At the DFT-HSE06 level, Au2LaZn2 (space group No. 139) (+1.5% strain along [001], no Poisson relaxation) shows a lowest optical phonon at the zone centre (negative if imaginary) of 57.15 cm⁻¹. According to SevenNet-l3i5 (machine-learned potential), MgMoTeO6 (space group P312) (on the lattice of MgMnTeO6) (remark: without LO-TO splitting) has a top optical phonon of 689 cm-1. According to HSE12s, AgNiSn (space group No. 139) has a volume of 17.6 Å³/atom. At the DFT-r2SCAN level, KCdClBr2 (space group P21/m) shows a mean distance from the K site to its 8 nearest neighbours of 3.399 Å. According to DFT-PBEsol, CdZn3O4 (space group P-4m2) has a lowest optical phonon at the zone centre (negative if imaginary) of 62.19 cm⁻¹. According to HISS, TiMnCoSn (space group F-43m) (-1.5% biaxial strain in the (001) plane) has a lowest optical phonon at the zone centre (negative if imaginary) of 239.9 cm⁻¹. According to DFT-r2SCAN, HfZr3P2 (space group I4mm) (remark: without LO-TO splitting) has a top optical phonon of 338 cm-1. According to BEEF-vdW, BIN2Sr2 (space group No. 166) has a shear modulus (Hill average) of 15.86 GPa, a Young's modulus (Hill average) of 42.07 GPa, an elastic constant C11 of 73.09 GPa, an elastic constant C12 of 30.22 GPa and an elastic constant C13 of 22.33 GPa. According to HSEsol, aluminium antimonide (AlSb) (space group No. 194) (remark: without LO-TO splitting) has a top optical phonon of 302 cm-1. Experiment gives AlSb (F-43m) a highest zone-centre phonon of 319 cm⁻¹ (infrared reststrahlen reflectivity). According to DFT-PBEsol, CaCdNaP (space group No. 216) has a lowest optical phonon at the zone centre (negative if imaginary) of 82.57 cm⁻¹. At the PET-MAD-S 1.6 (machine-learned potential) level, Ag2HgSiSe4 (space group I-42m) (+4.5% shear strain between [110] and [001]) shows a lowest optical phonon at the zone centre (negative if imaginary) of 17.19 cm⁻¹. At the BLYP level, AgIn (space group No. 11) shows a density of states within about 0.2 eV of the Fermi level of 0.306 states/eV per atom, a mean Fermi velocity of 10.68 10⁵ m/s, a Drude plasma energy (mean over directions) of 7.653 eV and a resistivity times mean free path, ρλ (mean over directions) of 10.39 10⁻¹⁶ Ω m².